- BeZn3S2Se2 in Cmm2, #35, -0.5% biaxial strain in the (001) plane: DFT-r2SCAN E_strain 0.319 meV atom⁻¹, mean in-plane normal stress in the tension-positive convention -0.524 GPa
- Cs2MnCl4Br2 in I4/mmm: DFT-PBEsol bulk modulus K 11 GPa
- HfTa2Mo in P4/mmm, #123: DFT-PBEsol volume per atom 18 Å3/atom
- ceria (CeO2) in Fm-3m: LAK volume per atom 14 Å3/atom; vs experimental value: volume 13.20 Å³/atom (diffraction)
- Ca2CuInS4 in I-42m, #121: DFT (LDA) computed lowest direct bandgap 1.015 eV
- SrMg2F6 in P-31m: DFT-PBEsol bulk modulus K 72 GPa
- MgWS4 in P2/c, #13, -4.5% biaxial strain in the (100) plane, other dimensions held: DFT-PBEsol (remark: without LO-TO splitting) highest optical phonon frequency at Γ 483 cm⁻¹
- Na2LiBi in P63/mmc: WC (remark: doubtful: it includes the strain energy of another functional's geometry) ΔHf -0.5 eV per atom
- Zr2Ti2Pd3PtSi4 in Fmm2, #42: r2SCAN+D3(BJ) harmonic mean of the directional hole effective masses 0.666 mₑ, ZrTiPt2Si2–ZrTiPd2Si2 mixing energy (P-4m2 endmembers as reference) 0.695 meV atom⁻¹
- YTa2Ru3 in P4/mmm, #123: OFR2 density of electronic states g(E) within roughly 0.2 eV on either side of the Fermi level 0.720 states/eV per atom
- Ag2Ga2S3Te in C2, #5, -3% biaxial strain in the (001) plane: DFT-HSE06 volume per atom 23 Å3/atom
- KClF6 in R-3, #148, +1.5% uniaxial strain along [11-20]: DFT-r2SCAN volume per atom 14 Å3/atom